Simulation summary

| formula | space group | case | functional | computed band gap [eV] | measured |
|---|---|---|---|---|---|
| Si2GeO6 | C222 | +2.4% uniaxial strain along [100], other dimensions held | HSE06@PBE | 6.42 | - |
| monoclinic ordered Mg0.25Zn0.75O | Cc, monoclinic | - | PBEsol+D3(BJ) | 1.30 | Mg0.25Zn0.75O (alloy, P63mc): band gap = 3.83 eV (film, optical absorption) |
| cubic Hg3Bi2 | Pn-3m, cubic | - | PW91 | 0.00 | - |
| fluorite hafnium dioxide | - | - | HSE06+SOC | 5.48 | HfO2 (monoclinic, P21/c): band gap = 5.7 eV |
| orthorhombic CoFe | Cmmm, orthorhombic | uniaxial strain ∥ [001]: +1%, transverse dimensions constant | DFT (PBEsol) | 0.00 | unstrained CoFe (phase not stated): band gap = 0 eV (metallic, no gap) |
| monoclinic ordered Ga1.5Al0.5O3 | Cm, monoclinic | biaxially strained by +1.5% in the (001) plane | HSE06@PBE | 4.29 | Ga1.5Al0.5O3 (alloy, monoclinic beta, C2/m): band gap = 5.15 eV (film, XPS energy loss onset) |
| Ta2Nb2WC5 | R-3m | +1% biaxial strain in the (0001) plane | DFT (PBE) | 0.00 | - |
| kesterite Ag2ZnSiSe4 | - | - | PBE0@PBE | 2.43 | - |
| monoclinic Zr3S2Se4 | C2/m, monoclinic | - | HSE06 hybrid DFT | 0.86 | - |
| trigonal TiSi2C2Sn | P3m1, trigonal | at 2 GPa | vdW-DF | 0.00 | - |
| trigonal CaMg2Bi2 | P-3m1, trigonal | ε_biax = +1% in the (0001) plane, all other strains zero | HSE06@PBE | 1.03 | - |
| CO2 | P3221 | at 2.5 GPa | GW (G₀W₀@PBEsol) | 9.10 | - |